Simulation summary

At the GGA-PBEsol level, rhodium metal shows a density of states within about 0.4 eV of the Fermi energy of 1.376 states/eV per atom, a polycrystalline shear modulus in the Voigt-Reuss-Hill approximation of 174.4 GPa, a VRH-averaged elastic modulus E of 437.6 GPa, a stiffness matrix element C11 of 473.0 GPa, a stiffness matrix element C12 of 209.4 GPa and a stiffness matrix element C44 of 210.4 GPa. Measurements on Rh (Fm-3m) find a shear modulus of 150 GPa (fcc), a Young's modulus of 380 GPa (fcc, 298 K, annealed), a C11 of 412.6 GPa (single crystal, 300 K), a C12 of 194 GPa (single crystal) and a C44 of 184 GPa (fcc, 300 K).
According to r2SCAN+D3(BJ)-ATM, ordered In0.5Ga0.25Al0.25Sb (Amm2, #38) has a conduction-band effective mass of 0.03 m0.